First-principles data

Q: What does HSE06 give for PbSnI6 (R3, #146)?
A: The calculated smallest direct gap is 1.315 eV.

As measured, ScNbO4 (P2/c) has an optical gap of 4.8 eV (from a fit with excitons, not a Tauc plot, at room temperature, by diffuse reflectance, on a powder).
Task: estimate the GW (G₀W₀@LDA) result for scandium orthoniobate (P-4m2, #115).
Answer: calculated smallest direct gap 3.333 eV